MnNi3O4 (P2/m) by rigid-ion Morse (force field) → average volume per atom 9.6 A^3/atom
W3VS5Se3 (P3m1), +2% biaxial strain in the (0001) plane by rev-vdW-DF2 → average volume per atom 19.3 A^3/atom
SnInHgAu₂ (P6̄m2) by PBE+D3(BJ) → average volume per atom 23.3 A^3/atom
gold monoselenide (Fm3̄m) by PBE+D3(BJ) → average volume per atom 20.1 A^3/atom [measured: AuSe (C2/m): volume 23.02 Å³/atom (diffraction)]
WSSe (P3m1) by GFN1-xTB (tight binding) → average volume per atom 17.9 A^3/atom
AlInO₃ (R32), uniaxial strain ε = +1.5% along [0001] by SevenNet-0 (machine-learned potential) → average volume per atom 11.0 A^3/atom
Mn2S3O9 (P63/m) by PBE+U → average volume per atom 15.6 A^3/atom
ZnCdCl₂Br₂ (Cm) by PET-MAD-S 1.6+D3(BJ) (machine-learned potential) → average volume per atom 25.0 A^3/atom
Pt2Pd2GeV (Pmmm) by DFT-PBEsol → average volume per atom 15.8 A^3/atom
CrNbZrN₃ (Imm2) by DFT-PBEsol → average volume per atom 10.3 A^3/atom
CuPt-ordered InGaSb2 (R3m), -2.4% biaxial strain in the (0001) plane by DFT-PBE → average volume per atom 31.8 A^3/atom
B2 RuTi, (110) in-plane biaxial strain of +1.6% by SevenNet-l3i5 (machine-learned potential) → average volume per atom 14.9 A^3/atom [measured: unstrained RuTi (Pm-3m): volume 14.47 Å³/atom (diffraction)]